In the lab, AlCu2Ti (Fm-3m) shows a volume of 13.66 Å³/atom (diffraction). At the AM05 level, L21 AlCu₂Ti shows a volume of 13.2 Å³/atom. At the PBEsol+SOC level, monoclinic Bi₂AsSeS in C2/m, No. 12 (remark: doubtful: it includes the strain energy of another functional's geometry) shows an energy of formation of -0.17 eV/atom. According to PET-MAD-S 1.6 (machine-learned potential), cubic RhAgCs₂Cl₆ in Fm3̄m, No. 225 has an energy of formation of -1.44 eV/atom. According to r2SCAN+rVV10, monoclinic KSbO₂ in C2/c, No. 15 (remark: doubtful: it includes the strain energy of another functional's geometry) has an energy of formation of -1.74 eV/atom. At the r2SCAN level, cubic CdSr₃S₄ in Pm3̄m, No. 221 shows a volume of 25.9 Å³/atom. According to PET-OMAD-S (machine-learned potential), monoclinic SnSc₂Se₄ in C2/m, No. 12 has a lowest optical phonon at the zone centre (negative if imaginary) of 57.75 cm⁻¹. At the r2SCAN level, monoclinic Pt₂Hf₂S₂Te₅Se in Cm, No. 8 (remark: without LO-TO splitting) shows a top optical phonon of 373 cm-1. At the r2SCANh level, CdZn3Se3Te in R3m shows a theoretical band gap of 1.57 eV.